First-principles data

At the LDA level, Sn4Ge2Se3Te3 (P2/m) shows a formation energy of -0.2 eV/atom.
According to PBEsol, Sc5YN6 (C2/m) (+3% uniaxial strain parallel to [100]) has a density of states within about 0.4 eV of the Fermi level of 0.042 states/eV per atom, an energy relative to the unstrained cell of 10.62 meV/atom and a uniaxial stress, positive in tension of 9.240 GPa.
At the PET-OMAD-S (machine-learned potential) level, HfPtPd2Ge2 (P2/m) (+1.2% shear, axes [100] and [010]) shows an energy relative to the unstrained cell of 0.326 meV/atom and a shear stress of 0.539 GPa.
According to PBE, Cd5S2SeTe2 (I-4m2) has an elastic constant C13 of 37.54 GPa, an elastic constant C33 of 52.97 GPa, an elastic constant C44 of 20.70 GPa, a Poisson's ratio (Hill average) of 0.346, a longitudinal speed of sound in a polycrystal of 3.497 km/s and a transverse speed of sound in a polycrystal of 1.696 km/s.
At the PBEsol level, Ge (Ia-3) shows a volume of 21 Å³/atom. Measurements on Ge (Fd-3m) find a volume of 22.63 Å³/atom (298 K, diffraction).
According to GW (G0W0@PBE), SnSiC2 (P6_3mc) has a calculated smallest direct gap of 3.176 eV.
According to PBE, zinc blende SiGe (F-43m) (+0.8% (110) biaxial strain) has a lowest optical phonon at the zone centre (negative if imaginary) of 390.3 cm⁻¹.
At the optB88-vdW level, Pb2Si4C3Ge3 (P3m1) shows a density of states within about 0.4 eV of the Fermi level of 0.208 states/eV per atom.
According to PBEsol, Lu4Bi3P (Pm-3m) (remark: doubtful) has a shear modulus (Hill average) of 43.94 GPa, a Young's modulus (Hill average) of 108.6 GPa, an elastic constant C11 of 170.8 GPa, an elastic constant C12 of 17.25 GPa, an elastic constant C44 of 29.69 GPa and a Poisson's ratio (Hill average) of 0.236.
At the PBE+D3 level, SrBiSbO6 (P312) (at 5 GPa) shows a mean electron effective mass of 0.41 m_e.
At the PBE level, Ti6Ni7Ga16 (Fm-3m) shows a formation energy of -0.4 eV/atom.
According to PBE, Ta2NbCN2 (Pm) (+1.5% uniaxial strain parallel to [010]) has a density of states within about 0.2 eV of the Fermi level of 0.230 states/eV per atom, an energy relative to the unstrained cell of 4.739 meV/atom and a uniaxial stress, positive in tension of 8.488 GPa.
According to r²SCAN+rVV10, 2H-CuInO2 (P63/mmc) (-3.6% biaxial strain in the (0001) plane) has a volume of 13 Å³/atom. In experiments on unstrained CuInO2 (R-3m), the volume is 13.60 Å³/atom (diffraction).
According to LDA, Cd3ZnTe4 (Cm) has a mean electron effective mass of 0.06 m_e.
According to vdW-DF-cx, CdHgSSe (P3m1) has a shear modulus (Hill average) of 12.42 GPa, a Young's modulus (Hill average) of 34.96 GPa, an elastic constant C11 of 84.75 GPa, an elastic constant C12 of 59.37 GPa, an elastic constant C13 of 48.61 GPa and an elastic constant C33 of 86.94 GPa.
At the WC level, Pd4PbSi (Pmmn) (remark: doubtful: it includes the strain energy of another functional's geometry) shows a formation energy of -0.4 eV/atom.